DFT results

[LDA] Hf2ZrCN2 (P-3m1): density of states N(E) averaged over approximately EF ± 0.2 eV = 0.281 states/eV per atom
[r2SCAN] GeSb2S4, sheet (remark: doubtful): VBM depth below vacuum = 6.16 eV
[PBE] CrSi (#198), +1.5% uniaxial strain along [111]: density of states N(E) averaged over approximately EF ± 0.2 eV = 1.048 states/eV per atom
[PBEsol] beta-Si3N4 (#176), at 4 GPa: volume change = -1.586 %
[HSE06] tetragonal ZrO2: computed lowest direct bandgap = 5.839 eV [experiment: ZrO2 (tetragonal, P42/nmc): smallest direct gap 5.87 eV (film, nanostructure, 5 nm layers in Al2O3 nanolaminate, Al2O3 absorption subtracted, optical transmission and reflection)]
[PBE] YInGa2N4 (#8): harmonic mean of the directional hole effective masses = 0.593 m₀
[r2SCAN] Zn3S2Se (I-4m2), -0.5% biaxial strain in the (001) plane: volume per atom = 20.5 Å3/atom
[EAM (force field)] MgPb (#51), +1.5% biaxial strain in the (001) plane (remark: doubtful: it relaxed to a cell whose proportions differ from the given one's by over 8%): volume per atom = 26.1 Å3/atom
[GW (G₀W₀@PBE)] SnSiC2 (#186), +3% shear strain between [1-100] and [0001]: computed lowest direct bandgap = 2.833 eV
[PBE] MgZn4CdO6 (#156): computed lowest direct bandgap = 0.431 eV
[r2SCAN] YPtMg (#189): calculated density = 8.046 g/cm^3, average nearest-neighbor distance = 2.839 angstrom, unit cell dimension a = 7.330 angstrom, c = 4.102 angstrom, Mg-site bond length averaged over the 4 nearest neighbours = 2.775 angstrom [experiment: a = 7.306, c = 4.076 Å (Guinier powder X-ray diffraction)]
[PBEsol] La2AlInGeSi (#44): volume per atom = 23.7 Å3/atom
[PBE] HfSiC2 (#156): volume per atom = 13.3 Å3/atom
[GFN1-xTB (tight binding)] 2H-WSSe, +1.5% shear strain between [1-100] and [11-20]: softest optical mode frequency at q = 0 (negative if unstable) = 23.12 cm⁻¹
[PBE+D3(BJ)] SbTaS2Se2 (#187), +1% uniaxial strain along [11-20]: unit cell dimension a = 3.489 angstrom, c = 12.39 angstrom, calculated density = 6.628 g/cm^3, average nearest-neighbor distance = 2.627 angstrom, smallest first-neighbour distance of sulfur = 2.647 angstrom, d_max from S to its first coordination shell = 2.657 angstrom
[RPBE] Mg3GaN (#221): Poisson's ratio (Voigt–Reuss–Hill average) = 0.212, longitudinal sound velocity vl (polycrystalline) = 6.480 km/s, polycrystalline transverse sound velocity = 3.917 km/s, Debye temperature from elastic wave velocities = 507.4 K